DFT results

With GGA-PBEsol, we obtain for natroxalate (NaCO2) ([010] axis strained uniaxially by -0.5%) (remark: without LO-TO splitting) an ω_max(Γ) of 1642 cm⁻¹. In the lab, unstrained NaCO2 (P21/c) shows a highest zone-centre phonon of 1643 cm⁻¹ (Raman microprobe).

With PET-OMat-S (machine-learned potential), we obtain for InTe (Fm-3m) (-2.4% biaxial strain in the (001) plane) (remark: without LO-TO splitting) an ω_max(Γ) of 95 cm⁻¹.

Calculations on MgCuO2 (P-6m2) with GGA-PBE (remark: without LO-TO splitting) yield an ω_max(Γ) of 515 cm⁻¹.

With SevenNet-0 (machine-learned potential), we obtain for tetragonal V4RuCo (P4/mmm) (remark: without LO-TO splitting) an ω_max(Γ) of 228 cm⁻¹.

With r²SCAN+rVV10, we obtain for rhombohedral As2S3 (R-3m) (remark: without LO-TO splitting) an ω_max(Γ) of 347 cm⁻¹.

Calculations on sinoite (Si2N2O) (biaxially strained by +3% in the (001) plane, cell otherwise fixed) with GGA-PBEsol (remark: without LO-TO splitting) yield an ω_max(Γ) of 987 cm⁻¹.

Calculations on VWO5 (I4mm) with GGA-PBEsol (remark: without LO-TO splitting) yield an ω_max(Γ) of 977 cm⁻¹.

Calculations on monoclinic MgCaTe4 (P21/c) with GGA-PBEsol (remark: doubtful; without LO-TO splitting) yield an ω_max(Γ) of 203 cm⁻¹.

With PET-MAD-S 1.6 (machine-learned potential), we obtain for dhcp Al (P63/mmc) (remark: without LO-TO splitting) an ω_max(Γ) of 339 cm⁻¹.

Calculations on beta-InSe (under an applied pressure of 2 GPa) with LDA (remark: without LO-TO splitting) yield an ω_max(Γ) of 239 cm⁻¹. Experiment gives InSe (P63/mmc) at ambient pressure a highest zone-centre phonon of 227 cm⁻¹ (micro-Raman at room temperature).

With GGA-PBE, we obtain for C54 NbSi2 (Fddd) (remark: without LO-TO splitting) an ω_max(Γ) of 403 cm⁻¹.

With SevenNet-0 (machine-learned potential), we obtain for monoclinic Al6Cu2NiMn3 (P2/m) (remark: without LO-TO splitting) an ω_max(Γ) of 346 cm⁻¹.

Calculations on cubic BaTiO3 (Pm-3m) (+1% biaxial strain in the (001) plane) with PET-OMat-S (machine-learned potential) (remark: without LO-TO splitting) yield an ω_max(Γ) of 452 cm⁻¹. Measurements on unstrained BaTiO3 (P4mm) find a highest zone-centre phonon of 515 cm⁻¹ (single crystal, Raman).

With GGA-PBEsol, we obtain for a sheet of Ge2SSe (+0.5% biaxial strain in its plane) (remark: without LO-TO splitting) an ω_max(Γ) of 313 cm⁻¹.

With MACE-MPA-0 (machine-learned potential), we obtain for tetragonal ordered Mg0.8Zn0.2O (I4/m) (remark: without LO-TO splitting) an ω_max(Γ) of 492 cm⁻¹.

Calculations on tetragonal Hf2CaPbO6 (P4/mmm) with GGA-PBE (remark: without LO-TO splitting) yield an ω_max(Γ) of 821 cm⁻¹.

With PET-OMat-S (machine-learned potential), we obtain for Nb7MoN8 (Pmm2) (remark: without LO-TO splitting) an ω_max(Γ) of 640 cm⁻¹.

With PET-OMAD-S (machine-learned potential), we obtain for TiNbMo4 (P2/m) (remark: without LO-TO splitting) an ω_max(Γ) of 269 cm⁻¹.

Calculations on marcasite-type NiSb2 ((010) in-plane biaxial strain of +0.8%) with PET-MAD-S 1.6 (machine-learned potential) (remark: without LO-TO splitting) yield an ω_max(Γ) of 236 cm⁻¹.

Calculations on tetragonal NiW (P4/mmm) ((001) in-plane biaxial strain of +0.8%) with GGA-PBEsol (remark: without LO-TO splitting) yield an ω_max(Γ) of 219 cm⁻¹.

With RPBE+D3, we obtain for hexagonal LiI (P63/mmc) (remark: without LO-TO splitting) an ω_max(Γ) of 330 cm⁻¹. Experimentally, LiI (Fm-3m) has a highest zone-centre phonon of 144 cm⁻¹ (film, far-infrared transmission).

With SevenNet-0 (machine-learned potential), we obtain for orthorhombic HfAl2BaO6 (Imm2) (remark: without LO-TO splitting) an ω_max(Γ) of 754 cm⁻¹.

Calculations on Bi-I (under an applied pressure of 3 GPa) with SevenNet-l3i5 (machine-learned potential) (remark: without LO-TO splitting) yield an ω_max(Γ) of 97 cm⁻¹. When Bi (A7, R-3m) at ambient pressure is measured, the highest zone-centre phonon is 2.9 THz (A1g mode, pump-probe coherent phonon).

Calculations on trigonal V2Ta2CN3 (P3m1) with MACE-MPA-0 (machine-learned potential) (remark: without LO-TO splitting) yield an ω_max(Γ) of 611 cm⁻¹.